Calculated properties

## Rb2NbSeCl5 in I4mm, #107, at 2 GPa
r2SCAN+D3(BJ) results
lowest zone-centre optic mode frequency (negative when imaginary): 38.95 1/cm
mean high-frequency relative permittivity: 3.890
directionally averaged long-wavelength refractive index: 1.972

## Sc6In3PN2 in C2/m, #12
DFT (PBEsol) results
lowest zone-centre optic mode frequency (negative when imaginary): 82.04 1/cm

## RbMgBi in P4/nmm
DFT (r2SCAN) results
lowest zone-centre optic mode frequency (negative when imaginary): 52.98 1/cm

## 2H-YCuO2 in P63/mmc, +1.6% uniaxial strain along [0001], other dimensions held
DFT (PBEsol) results
lowest zone-centre optic mode frequency (negative when imaginary): 44.08 1/cm
mean high-frequency relative permittivity: 5.028
directionally averaged long-wavelength refractive index: 2.242
double refraction (n_e − n_o): -0.119

## Hg3SSe2 in P3m1, #156, -2.4% uniaxial strain along [11-20], other dimensions held
DFT (PBEsol) results
lowest zone-centre optic mode frequency (negative when imaginary): 15.18 1/cm

## BaCaAu2Sb2 in P-3m1
hybrid DFT (HSE06) results
lowest zone-centre optic mode frequency (negative when imaginary): 38.18 1/cm

## spinel magnesium orthogermanate, +2% biaxial strain in the (001) plane
DFT (r2SCAN) results
lowest zone-centre optic mode frequency (negative when imaginary): 191.0 1/cm
mean high-frequency relative permittivity: 3.192
directionally averaged long-wavelength refractive index: 1.787
double refraction (n_e − n_o): -0.018
lab value: unstrained Mg2GeO4 (Fd-3m): refractive index = 1.769 (powder, at 589 nm, grain immersion in white light)

## Ni2CuGa in P4/mmm, #123
DFT (r2SCAN) results
lowest zone-centre optic mode frequency (negative when imaginary): 159.1 1/cm

## FrRbK2OI2 in I4mm, #107
DFT (r2SCAN) results
lowest zone-centre optic mode frequency (negative when imaginary): 30.83 1/cm
mean high-frequency relative permittivity: 2.895
directionally averaged long-wavelength refractive index: 1.701

## HfRhNiCu in Pmmm, #47, +1.6% biaxial strain in the (001) plane, other dimensions held
DFT (r2SCAN) results
lowest zone-centre optic mode frequency (negative when imaginary): 126.9 1/cm

## BaMgAl in I4/mmm, #139, +1% uniaxial strain along [110]
PET-OMAD-S (machine-learned potential) results
lowest zone-centre optic mode frequency (negative when imaginary): 64.13 1/cm

## KIrS2 in R3m, #160
DFT (PBEsol) results
lowest zone-centre optic mode frequency (negative when imaginary): 104.9 1/cm